DFT (r2SCAN) predicts that BaSrPtAu in P3m1, no. 156 has a volume of 30.8 Å³ per atom.
DFT (r2SCAN) predicts that HgPuO4 in P21/c, no. 14 has a volume of 16.5 Å³ per atom.
DFT (r2SCAN) gives ScZrB4 in P6/mmm, no. 191 a volume of 10.2 Å³ per atom.
In experiments on La5Ti4O15 (P-3c1), the volume is 12.33 Å³/atom (293 K, diffraction). r2SCAN+U gives La5Ti4O15 in P21/c, no. 14 a volume of 12.3 Å³ per atom.
DFT (r2SCAN) predicts that SrZn6Al4 in P-6m2, no. 187 has a volume of 17.9 Å³ per atom.
Experimentally, C6H9Cl3O3 (P21) has a volume of 11.90 Å³/atom (123 K, diffraction). r2SCAN+rVV10 gives C6H9Cl3O3 in P21, no. 4 a volume of 11.4 Å³ per atom.
DFT (r2SCAN) gives Hf2Ni9Sb in P4/mmm a volume of 12.6 Å³ per atom.
DFT (r2SCAN) predicts that Mg2IrSb in P63/mmc has a volume of 19.0 Å³ per atom.
r2SCAN+rVV10 predicts that KIn2PaCl8 in P2/m, no. 10 has a volume of 32.8 Å³ per atom.
r2SCAN+rVV10 predicts that K4Ce3DyS8 in R-3m has a volume of 27.3 Å³ per atom.
r2SCAN+rVV10 gives Tb6NiBr10 in P-1, no. 2 a volume of 30.3 Å³ per atom.
DFT (r2SCAN) gives NaNiUS3 in Cmcm, no. 63 a volume of 20.8 Å³ per atom.
DFT (r2SCAN) gives Ba2HgSn in Fm-3m, no. 225 a volume of 37.6 Å³ per atom.
DFT (r2SCAN) gives Cr2Ni9Ga in P4/mmm, no. 123 a volume of 11.0 Å³ per atom.
DFT (r2SCAN) gives BaSb2B2O7 in R32, no. 155 a volume of 13.8 Å³ per atom.
r2SCAN+U predicts that FePdTeO6 in C2, no. 5 has a volume of 11.3 Å³ per atom.
r2SCAN+rVV10 predicts that CsBiCdTe3 in Cmcm, no. 63 has a volume of 37.6 Å³ per atom.
DFT (r2SCAN) gives Ca2Pt4Ga3Si in P-4m2, no. 115 a volume of 18.3 Å³ per atom.
DFT (r2SCAN) predicts that NpNi4Hg in F-43m, no. 216 has a volume of 14.3 Å³ per atom.
r2SCAN+U+rVV10 predicts that Tl2ZnMnBr6 in I4, no. 79 has a volume of 28.4 Å³ per atom.
DFT (r2SCAN) gives Tl2MnInO6 in P1, no. 1 a volume of 12.6 Å³ per atom.
r2SCAN+U+rVV10 predicts that RbBa2Cr2Cl11 in I4/mmm, no. 139 has a volume of 27.6 Å³ per atom.
DFT (r2SCAN) gives Pa2Pu2S7 in Cm a volume of 22.0 Å³ per atom.
r2SCAN+U gives Na4NpO2(CO3)3 in Cc, no. 9 a volume of 12.4 Å³ per atom.